Computed values

SrCaSn2O6 in Fm-3m, #225; revPBE; calculated E_g: 1.11 eV
MgCd2PAs (11-20) in P3m1, #156, t_film = 6.3 Å; GLLB-SC; calculated E_g: 0.82 eV
zinc-blende HgTe (110), t_film = 9.2 Å; DFT (PBE); calculated E_g: 0.69 eV [experimental value: bulk HgTe (F-43m): band gap = 0.0 eV (300 K)]
NaCl-type SnSe; HSE03 (remark: doubtful: the gap is so narrow that the bands may be crossed or inverted); calculated E_g: 0.03 eV [experimental value: SnSe (phase not stated): band gap = 0.9 eV (indirect, bulk)]
cubic K2PtBr6 in Fm-3m, #225; DFT (PBE); calculated E_g: 1.13 eV
ScSi2NbO8 in I-4m2, #119; mBJ; calculated E_g: 3.85 eV
C in Fmmm, #69, two-dimensional structure, 4-layer; DFT (PBEsol); calculated E_g: 0.00 eV [experimental value: C (graphene): band gap = 0.5 eV (monolayer, film, epitaxial layer periodically bonded to SiC substrate, grown at 1360 C; not free-standing graphene, angle-resolved photoemission)]
CdZnO2 (11-20) in P3m1, #156, t_film = 3.4 Å; PBE+D3(BJ); calculated E_g: 1.53 eV
Cs2Rb2WSeO6 in P3; DFT (LDA); calculated E_g: 2.11 eV
zircon-type YPO4 (110), t_film = 9.7 Å; PBE0; calculated E_g: 7.17 eV [experimental value: bulk YPO4 (I41/amd): band gap = 8.1 eV]
Ag2S (100) in Cmcm, #63, t_film = 9.3 Å; DFT (LDA); calculated E_g: 1.29 eV [experimental value: bulk Ag2S (α): band gap = 0.9 eV (bulk, approximate)]
wurtzite AlSb; HSE06@PBE; calculated E_g: 1.59 eV [experimental value: AlSb (F-43m): band gap = 1.68 eV (27 K)]
ε-GaTe; HSE06@PBE; calculated E_g: 0.67 eV [experimental value: GaTe (layered, C2/m): band gap = 1.8 eV (0 K)]
SnGeS2Se2 in Pm, #6, two-dimensional structure, 4-layer; PBE+D3(BJ); calculated E_g: 0.00 eV
Al2Cu in P-3m1, #164; DFT (PBE); calculated E_g: 0.00 eV [experimental value: Al2Cu (Al2Cu type, I4/mcm): band gap = 0 eV (a metal, no gap)]
HfTi3O8 in Immm, #71; TPSS; calculated E_g: 2.02 eV